First-principles data

When neutral v_C in K2CO3 [#14] (simulation box of 24 atoms) is calculated with HISS, the theoretical widest gap near the Fermi level is 5.105 eV and the theoretical gap between filled and empty levels is 5.105 eV.
When Sb_P (site 2 of 3) in Ga4BP5 [#119] (1 out of 25) is calculated with optB88-vdW, the theoretical widest gap near the Fermi level is 0.675 eV and the theoretical gap between filled and empty levels is 0.675 eV.
When Hf_Nb (next to 3 S and 3 Se) in Nb2Li2Se3S [#156] (1 out of 8) is calculated with hybrid DFT (HSE06), the theoretical widest gap near the Fermi level is 0.806 eV and the theoretical gap between filled and empty levels is 0.000 eV.
When FeSeS [#198] is calculated with LAK, the theoretical widest gap near the Fermi level is 0.930 eV and the theoretical gap between filled and empty levels is 0.930 eV.
We ran DFT (PBEsol) on As substituting for Se in CdZn3S3Se [Pmm2] (1 in 4) and found that its theoretical widest gap near the Fermi level is 0.996 eV and its theoretical gap between filled and empty levels is 0.000 eV.
We ran hybrid DFT (HSE06) on Zn4S2SeTe [Pm] (under -2.4% of biaxial strain in the (001) plane ({10-10} on the underlying hexagonal axes)) and found that its theoretical widest gap near the Fermi level is 1.627 eV and its theoretical gap between filled and empty levels is 1.627 eV.
We ran hybrid DFT (HSE06) on O_S (site 3 of 3) in SnZnCu2S4 [#31] (1 out of 16) (remark: doubtful) and found that its theoretical widest gap near the Fermi level is 1.238 eV.
When Hg_Tl in TlLi2I3 [#115] (1 out of 4) is calculated with r2SCANh (remark: doubtful: a missing or small moment may come from starting with too little spin, or none), the theoretical widest gap near the Fermi level is 2.160 eV, the theoretical gap between filled and empty levels is 0.000 eV, the net spin moment of the cell is 0.000 μB and the largest spin moment on one atom is 0.000 μB.
When P_As in LaAsO4 [#88] (1 out of 10) is calculated with hybrid DFT (HSE06), the theoretical widest gap near the Fermi level is 6.286 eV and the theoretical gap between filled and empty levels is 6.286 eV.
When neutral Va_Se (site 3 of 3) in a sheet of V2Se3 (simulation box of 30 atoms) is calculated with hybrid DFT (HSE06), the theoretical widest gap near the Fermi level is 0.243 eV and the theoretical gap between filled and empty levels is 0.243 eV.
When Bi_In in pyrochlore In2Si2O7 (1 out of 8) is calculated with rev-vdW-DF2, the theoretical widest gap near the Fermi level is 1.948 eV and the theoretical gap between filled and empty levels is 1.948 eV.
When La_Ac in AcLi2BS4 [#121] (1 out of 4) is calculated with hybrid DFT (HSE06), the theoretical widest gap near the Fermi level is 2.753 eV and the theoretical gap between filled and empty levels is 2.753 eV.
When Pb substituting for Sn in ZnSnF6 [R-3] (1 in 4) is calculated with HSEsol, the theoretical widest gap near the Fermi level is 5.185 eV and the theoretical gap between filled and empty levels is 5.185 eV.
We ran r2SCANh on Mn_Al in chalcopyrite AlCuTe2 (1 out of 10) (remark: doubtful: the step to a band edge, which was taken from another method's bands, may not hold here) and found that its theoretical widest gap near the Fermi level is 1.707 eV. Experiment gives undoped AlCuTe2 (I-42d) a band gap of 2.18 eV (single crystal, 80 K, absorption edge from transmission and reflection).
When Pd_Pt (site 2 of 2) in PtSi3As2 [#1] (1 out of 6) is calculated with evGW@r2SCAN, the theoretical widest gap near the Fermi level is 0.855 eV and the theoretical gap between filled and empty levels is 0.855 eV.
When Al_Ga (next to 4 Sb) in Ga7P2As2Sb3 [#1] (1 out of 14) is calculated with LC-ωPBE+SOC, the theoretical widest gap near the Fermi level is 5.143 eV and the theoretical gap between filled and empty levels is 5.143 eV.
When Cr_Mg in zinc-blende MgSe [#216] (12.5% Cr substitution) is calculated with r2SCAN+SOC, the theoretical widest gap near the Fermi level is 1.512 eV and the theoretical gap between filled and empty levels is 0.000 eV. Experimentally, undoped MgSe (zinc blende, F-43m) has a band gap of 4.05 eV (300 K).
When a two-dimensional (2D) nanosheet of Th2S2SeH2 is calculated with optB86b-vdW, the theoretical widest gap near the Fermi level is 2.696 eV and the theoretical gap between filled and empty levels is 2.696 eV.
We ran HSE06+D3(BJ) on Cr_Re (next to 3 Re, 1 S, 3 Se and 2 Te) in Re2SSe2Te [#2] (1 out of 12) and found that its theoretical widest gap near the Fermi level is 0.529 eV, its theoretical gap between filled and empty levels is 0.529 eV, its net spin moment of the cell is 1 μB and its largest spin moment on one atom is 2.496 μB.
When neutral v_O (site 8 of 8) in Ga2Mg3GeO8 [#8] (simulation box of 28 atoms) is calculated with DFT (LDA), the theoretical widest gap near the Fermi level is 0.751 eV and the theoretical gap between filled and empty levels is 0.573 eV.
When neutral Ga_i in GaIn7Se6S2 [#1] (simulation box of 32 atoms) is calculated with r2SCAN+D3(BJ), the theoretical widest gap near the Fermi level is 1.121 eV and the theoretical gap between filled and empty levels is 0.000 eV.
We ran hybrid DFT (HSE06) on Ge_P (site 2 of 4) in Al7InP4As4 [#6] (1 out of 16) and found that its theoretical widest gap near the Fermi level is 2.095 eV and its theoretical gap between filled and empty levels is 0.000 eV.
When Sn_Si (site 1 of 7) in 21R-SiC (3.57% Sn substitution) is calculated with RS-DDH, the theoretical widest gap near the Fermi level is 2.712 eV and the theoretical gap between filled and empty levels is 2.712 eV. Experimentally, undoped SiC (21R, R3m) has a band gap of 2.86 eV (exciton energy gap, at 4.2 or 6 K).
We ran TASK on PtS [#84] and found that its theoretical widest gap near the Fermi level is 0.622 eV and its theoretical gap between filled and empty levels is 0.622 eV. When PtS (P42/mmc) is measured, the optical gap is 0.8 eV (298 K).